DFT results

When a neutral silicon-on-tin antisite (SiSn) in tin silicide SnSi$_5$ [P31m] (periodic cell with 36 atoms) is calculated with DFT (PBE), the calculated width of the largest electronic gap close to E$_F$ is 0.335 eV and the calculated energy separation between the highest filled and lowest empty states is 0.335 eV.

We ran DFT-LDA on Bi$_3$SbSe$_2$Te$_4$ (010) [Cm] (d$_{slab}$ = 8.6 Å) and found that its ionisation energy is 4.7 eV.

We ran r2SCAN meta-GGA on a neutral O vacancy (site 4 of 8) in SnGeSi6O16 [C2] (24-atom cell) and found that its maximum host-atom displacement Δr$_{max}$ is 0.492 angstrom.

When a nanosheet of CdCl2-type CoCl$_2$ (number of layers: 2) is calculated with MS2, the net spin moment is 1.0 μB per atom.

We ran DFT-LDA on a sheet of MnPSe3 [C2/m] (1 layer) and found that its D(E) averaged from about 0.2 eV below to about 0.2 eV above E$_F$ is 0.425 states/eV per atom, its spin polarization P close to the Fermi level is 52.18 % and its largest local spin magnetic moment μ$_{spin}$ is 3.952 Bohr magnetons.

When a neutral tin-site vacancy (VSn) in strontium tin sulfide Sr$_2$SnS$_4$ [Ama2] (periodic cell with 28 atoms) is calculated with r2SCAN meta-GGA, the average nearest-neighbor outward relaxation at the defect site is -0.611 angstrom and the maximum host-atom displacement Δr$_{max}$ is 2.684 angstrom.

When the (11-20) surface of Si5CGe4 [R3m] (5.6 Å film) is calculated with DFT (PBEsol), the specific surface energy is 0.8 J/m2.

We ran optB86b-vdW on a nanosheet of orthorhombic GeS [Pnma] (number of layers: 4) and found that its electron affinity is 3.7 eV. Measurements on GeS (Pnma) find an electron affinity of 4.11 eV (photoemission ionisation energy minus band gap).

We ran DFT (PBE) on the (100) surface of CoNiSi4 [Pmmn] (3.8 Å film) and found that its vacuum work function is 4.6 eV.

When the (001) surface of CsReN2F2 [C2/c] (12.2 Å film) is calculated with DFT (PBEsol), the electron affinity is 3.5 eV.

When Sr2HfRuO6 [I4/m, tetragonal] is calculated with DFT (PBEsol), the D(E) averaged from about 0.4 eV below to about 0.4 eV above E$_F$ is 0.304 states/eV per atom, the spin polarization P close to the Fermi level is -63.16 % and the largest local spin magnetic moment μ$_{spin}$ is 1.332 Bohr magnetons.

We ran PET-OMat-S (machine-learned potential) on a neutral magnesium-on-zinc antisite (MgZn) in magnesium zinc oxide MgZn$_2$O$_3$ [P-3m1] (24-atom supercell under +3% (0001) biaxial strain ({111} of the parent cubic lattice), pure-element chemical potentials) and found that its formation enthalpy is -2.8 eV.